DFT results

TiPbO3 [Pm-3m], at 8 GPa; PET-OMAD-S (machine-learned potential); volume per atom 11.6 Å³ per atom [expt.: TiPbO3 (P4mm) at ambient pressure: volume 12.63 Å³/atom (diffraction)]